DFT results

At the HSE03 level, Sb₂AlAs₃ (P3m1) shows a theoretical E_g of 0.00 eV.
At the HSE level, Hf₃PbBa₂O₉ (P4/mmm) shows a theoretical E_g of 4.57 eV.
At the B3LYP level, ZnSiN2 (P3m1) (-1.2% biaxial strain in the (0001) plane) shows a theoretical E_g of 2.45 eV.
According to PBE0, Mg2AsBr (R3m) has a theoretical E_g of 1.49 eV.
According to r²SCAN, β-cristobalite silica (I4̄2d) has a theoretical E_g of 6.56 eV. As measured, SiO2 (amorphous, fused silica) has a band gap of 9.0 eV (298 K).
At the GW (G0W0 from PBEsol) level, CrWS₂Se₂ (P3m1) (shear strain of +1.12% between the [112̄0] and [0001] directions) shows a theoretical E_g of 0.78 eV.
At the GGA-PBE level, VTaTi₂S₈ (Cmm2) (biaxial ε_∥ = +1%, (100) plane) shows a theoretical E_g of 0.00 eV.
According to GGA-PBEsol, Li2CuN (P3m1) (+4.5% uniaxial strain along [11-20]) has a theoretical E_g of 0.00 eV.
According to WC, Co₃FeS₈ (R3̄) has a theoretical E_g of 0.00 eV.
According to HSE, HfTiS4 (P2/m) (+0.75% shear strain between [010] and [001]) has a theoretical E_g of 0.79 eV.
According to HSEsol, ZnMgO₂ (R3̄m) (+1% [0001] uniaxial strain) has a theoretical E_g of 3.95 eV. In experiments on ZnMgO2 (alloy, P63mc), the band gap is 4.5 eV (film).
According to WC, GeBiGaTe₄ (I4̄m2) has a theoretical E_g of 0.00 eV.